ordered W0.5Mo0.5N in Pmm2 | r²SCAN+SOC | calculated band-gap energy 0.00 eV
L12 Cu3Au, (001)-plane biaxial strain: -0.8% | PBE | calculated band-gap energy 0.00 eV [lab value: unstrained Cu3Au (Pm-3m): band gap 0 eV (a metal, no gap)]
OsCa2H6 in Fm-3m | GW (G₀W₀@PBE) | calculated band-gap energy 4.24 eV
K2NaCl3 in P-3m1 | HSE06@PBE | calculated band-gap energy 6.44 eV
B1 NaF | HSE06 | calculated band-gap energy 8.66 eV [lab value: band gap 11.5 eV (approximate value)]
Co2Fe3 in C2/m, (010)-plane biaxial strain: +1% | PBE | calculated band-gap energy 0.00 eV
AlBN2 in R3m | r²SCAN+rVV10 | calculated band-gap energy 3.73 eV
w-BN in P63mc, +1.5% uniaxial strain along [0001], other dimensions held | non-SCC DFTB (tight binding) | calculated band-gap energy 8.20 eV [lab value: unstrained BN (hexagonal, P63/mmc): band gap 6.4 eV (approximate)]
TiO2(B), +3.6% [010] uniaxial strain | B3LYP | calculated band-gap energy 4.37 eV [lab value: TiO2 (TiO2 (B), C2/m): band gap 3.0 eV (n-type)]
Sc2Ge2Te5 in P-3m1, at a pressure of 4 GPa | PBEsol0 | calculated band-gap energy 1.29 eV
Mo2W in Fmmm, +1.2% shear, axes [100] and [001] | PBEsol | calculated band-gap energy 0.00 eV
TaSi in I41md | PBE | calculated band-gap energy 0.00 eV
ordered Hf0.5Zr0.5SSe in Cm, +0.75% [001] uniaxial strain | HSE06 | calculated band-gap energy 1.18 eV
VBaS3 in P63/mmc, +4.5% shear, axes [0001] and [1-100] | PBEsol | calculated band-gap energy 0.00 eV
SnPbCa2O6 in Pmm2 | PBEsol | calculated band-gap energy 0.35 eV
In2RuLi in Fm-3m, (110) in-plane biaxial strain of +4.5%, no out-of-plane cell relaxation | LDA | calculated band-gap energy 0.00 eV
B2PN, 2D form, uniaxial strain ε_xx = +0.8%, x ∥ shortest lattice vector | LAK | calculated band-gap energy 2.28 eV
wurtzite GaAs in P63mc | PBE+D3 | calculated band-gap energy 0.29 eV [lab value: GaAs (phase not stated): band gap 1.43 eV (near room temperature)]
WVO4 in Cmmm, +2.4% uniaxial strain along [100] | r2SCAN | calculated band-gap energy 0.00 eV
SnWO5 in Pmn21 | PBE0@PBE | calculated band-gap energy 3.19 eV
AlGe2TaO6 in Fm-3m | HSE06@PBE | calculated band-gap energy 3.20 eV
Ru2Mo2CN3 in P3m1, at a pressure of 12 GPa | LDA | calculated band-gap energy 0.00 eV
InB4AlN6 in P3m1 | r2SCAN | calculated band-gap energy 0.00 eV
ordered Cd0.25Zn0.75O in Pm, +1% [010] uniaxial strain | PBE+D3 | calculated band-gap energy 0.35 eV [lab value: Cd0.25Zn0.75O (alloy, P63mc): band gap 2.46 eV (film, near-band-edge luminescence)]
Si2N2O in Cmc21 | GW (G₀W₀@PBE) | calculated band-gap energy 7.08 eV
Cu2LiAgTe2 in P-3m1, lattice parameters set to NaLiCu2Te2 values | PBEsol | calculated band-gap energy 0.00 eV
MoSSe in P63mc | LDA | calculated band-gap energy 0.64 eV [lab value: MoSSe (P3m1): optical gap 1.68 eV (film, 1 layer, photoluminescence)]
Cu3Mg in Cmmm | LAK | calculated band-gap energy 0.00 eV
SnHfSr2O6 in Fm-3m | HSE06 | calculated band-gap energy 5.43 eV
MoSeTe in R3m, (0001)-plane biaxial strain: -1.2% | GW (G₀W₀@PBEsol) | calculated band-gap energy 0.90 eV
marcasite-type CuSe2 | PBE | calculated band-gap energy 0.00 eV [lab value: CuSe2 (phase not stated): band gap 0 eV (a metal, no gap)]
Pt3SSe5 in P3m1, +3% biaxial strain in the (0001) plane, other dimensions held | PBE+D3(BJ) | calculated band-gap energy 0.00 eV